Q: What does MS2 give for In2PbO4 [Ama2, no. 40] (remark: doubtful: it includes the strain energy of another functional's geometry)?
A: The formation enthalpy is -1.29 eV/atom.

Task: estimate the PBE result for In3Sb3P4As2 [Cm, no. 8].
Answer: density of states N(E) averaged over approximately EF ± 0.4 eV 0.215 states/eV per atom

Q: What does HSE06@PBE give for GeSi3O8 [P3, no. 143] (at 1.5 GPa)?
A: The theoretical band gap Eg is 6.79 eV.

Q: What does AM05 give for silver aluminum disulfide [P3m1, no. 156]?
A: The volume per atom is 17.9 Å³ per atom.
In the lab, it shows a volume of 18.14 Å³/atom (diffraction).